Computed values

BiO9V3 in C2221, orthorhombic; DFT-r2SCAN (remark: has imaginary modes; without LO-TO splitting); highest phonon wavenumber at q = 0 (without LO–TO splitting): 990 cm-1
Ba2Hf3O8 in C2/m, monoclinic; DFT-r2SCAN (remark: without LO-TO splitting); highest phonon wavenumber at q = 0 (without LO–TO splitting): 665 cm-1
Cs3Cr2Cl9 in P63/mmc; r²SCAN+U+rVV10 (remark: without LO-TO splitting); highest phonon wavenumber at q = 0 (without LO–TO splitting): 365 cm-1
I3PbTl in Cmcm, orthorhombic; r²SCAN+rVV10 (remark: without LO-TO splitting); highest phonon wavenumber at q = 0 (without LO–TO splitting): 110 cm-1
Ba3MnTi2O8 in P-3m1; r²SCAN+U (remark: has imaginary modes; without LO-TO splitting); highest phonon wavenumber at q = 0 (without LO–TO splitting): 806 cm-1
BeNa2O4Si in P21/c, monoclinic; DFT-r2SCAN (remark: without LO-TO splitting); highest phonon wavenumber at q = 0 (without LO–TO splitting): 1053 cm-1
BaCe2S5Zn in I4/mcm, tetragonal; DFT-r2SCAN (remark: without LO-TO splitting); highest phonon wavenumber at q = 0 (without LO–TO splitting): 373 cm-1
CaMn2P2 in P-3m1, trigonal; DFT-r2SCAN (remark: without LO-TO splitting); highest phonon wavenumber at q = 0 (without LO–TO splitting): 303 cm-1
CrInMnSe3 in Cmcm, orthorhombic; DFT-r2SCAN (remark: without LO-TO splitting); highest phonon wavenumber at q = 0 (without LO–TO splitting): 282 cm-1
C8H4K2O4 in P21/c, monoclinic; r²SCAN+rVV10 (remark: without LO-TO splitting); highest phonon wavenumber at q = 0 (without LO–TO splitting): 3183 cm-1
Co2NbSb2Sc in Pmn21, orthorhombic; DFT-r2SCAN (remark: without LO-TO splitting); highest phonon wavenumber at q = 0 (without LO–TO splitting): 290 cm-1
Ba2LaMoO6 in P21/c, monoclinic; r²SCAN+U (remark: without LO-TO splitting); highest phonon wavenumber at q = 0 (without LO–TO splitting): 760 cm-1
monoclinic Al3B4O12Pr; DFT-r2SCAN (remark: without LO-TO splitting); highest phonon wavenumber at q = 0 (without LO–TO splitting): 1412 cm-1
BaZn2 in C2/c, monoclinic; DFT-r2SCAN (remark: without LO-TO splitting); highest phonon wavenumber at q = 0 (without LO–TO splitting): 137 cm-1
BaF6Pb in R-3m, rhombohedral; DFT-r2SCAN (remark: has imaginary modes; without LO-TO splitting); highest phonon wavenumber at q = 0 (without LO–TO splitting): 530 cm-1
AuIn5Te8 in C2, monoclinic; r²SCAN+rVV10 (remark: without LO-TO splitting); highest phonon wavenumber at q = 0 (without LO–TO splitting): 179 cm-1
Ba6Mn5O15 in R32, rhombohedral; r²SCAN+U (remark: without LO-TO splitting); highest phonon wavenumber at q = 0 (without LO–TO splitting): 673 cm-1
As2Fe3Ti2 in R3m, rhombohedral; DFT-r2SCAN (remark: without LO-TO splitting); highest phonon wavenumber at q = 0 (without LO–TO splitting): 317 cm-1
pyrochlore Cd2O7Os2; DFT-r2SCAN (remark: without LO-TO splitting); highest phonon wavenumber at q = 0 (without LO–TO splitting): 816 cm-1 [experiment: highest zone-centre phonon = 774.3 cm⁻¹ (cubic pyrochlore, single crystal, 15 K, Raman scattering)]
GeO6ScTa in P42nm, tetragonal; DFT-r2SCAN (remark: without LO-TO splitting); highest phonon wavenumber at q = 0 (without LO–TO splitting): 844 cm-1
Mg6S8Zr in Fm-3m, cubic; DFT-r2SCAN (remark: without LO-TO splitting); highest phonon wavenumber at q = 0 (without LO–TO splitting): 360 cm-1
Cr4CuMnS8 in F-43m, cubic; DFT-r2SCAN (remark: without LO-TO splitting); highest phonon wavenumber at q = 0 (without LO–TO splitting): 372 cm-1
NbO8ScSi2 in I-4m2, tetragonal; DFT-r2SCAN (remark: without LO-TO splitting); highest phonon wavenumber at q = 0 (without LO–TO splitting): 1046 cm-1
Cu3Ti-type Cu3Sn; DFT-r2SCAN (remark: without LO-TO splitting); highest phonon wavenumber at q = 0 (without LO–TO splitting): 219 cm-1